Computed values

compound  symmetry  system  method  result  experiment
TlIrBr6  R-3, rhombohedral  -  rev-vdW-DF2  magnetic moment 0.0 μB per atom  -
Rb2SbCl2F3  Cmc2_1, orthorhombic  -  DFT-HSE06  theoretical minimum vertical gap between the valence and conduction bands 5.48 eV  -
K4BaV2S8  Ibam, orthorhombic  -  DFT-HSE06  theoretical minimum vertical gap between the valence and conduction bands 2.53 eV  -
Ag28O9  P-42m, tetragonal  -  DFT-r2SCAN  mean atomic volume 17 Å³/atom  -
Ti(SCN)2Cl2  P-1  -  r²SCAN+D4  position of the strongest infrared absorption line 2060 cm-1; I_IR of the most intense line 12196 km/mol per formula unit; volume-normalised total infrared band strength 89.87 km/mol per Å³; ratio of strongest-line to total infrared intensity (I_max/I_tot) 74 %; highest Γ-point phonon frequency without LO–TO splitting 2082 cm-1  -
ScI3  R-3, rhombohedral  -  vdW-DF-cx  mean atomic volume 37 Å³/atom  -
Ni2Hf2SeS3  P3m1, trigonal  temperature: 600, doping: 21  a constant relaxation time in r²SCAN with spin-orbit coupling  CRTA Seebeck coefficient α at an n-type doping level of 10²¹ cm⁻³ and 600 K -167 uV/K; S (p-type, 10²¹ cm⁻³, 600 K, constant τ) 33 uV/K  -
YbH2  P-62m, hexagonal  -  PBEsol, Reuss's bound at 300 K  PBEsol Reuss bulk modulus K_R at 300 K 57 GPa  YbH2 (Pnma): bulk modulus 40.2 GPa (powder, compression in methanol-ethanol)